Calculated properties

According to r²SCAN+rVV10, GeTa2Se2 [R3m] has a V/N of 19.7 A^3/atom.

According to r2SCAN meta-GGA, PbCu2SiS4 [I-42m] has a V/N of 20.1 A^3/atom.

According to r²SCAN+D4, GdSI [Pmmn] has a V/N of 35.7 A^3/atom.

At the r²SCAN+rVV10 level, AgGeCl3 [R3] shows a V/N of 31.5 A^3/atom.

At the r2SCAN meta-GGA level, HfCuGe2 [P4/nmm] shows a V/N of 16.1 A^3/atom.

According to r²SCAN+rVV10, Cs2NaTbCl6 [Fm-3m] has a V/N of 30.3 A^3/atom.

At the r2SCAN meta-GGA level, LaAlSi3O9 [P-6c2] shows a V/N of 12.1 A^3/atom.

At the r2SCAN meta-GGA level, Ra2ScRh3 [Immm] shows a V/N of 28.0 A^3/atom.

At the r2SCAN meta-GGA level, Pb3ZnSnGe4O14 [P1] shows a V/N of 14.1 A^3/atom.

At the r2SCAN meta-GGA level, Nd3CuAl5 [P2/m] shows a V/N of 22.6 A^3/atom.

According to r2SCAN meta-GGA, RbGaH2 [Cmcm] has a V/N of 20.0 A^3/atom. When RbGaH2 (Pnma) is measured, the volume is 19.94 Å³/atom (298 K, diffraction).

According to r²SCAN+rVV10, LiLu2Os [Fm-3m] (nonmagnetic calculation) has a V/N of 18.9 A^3/atom.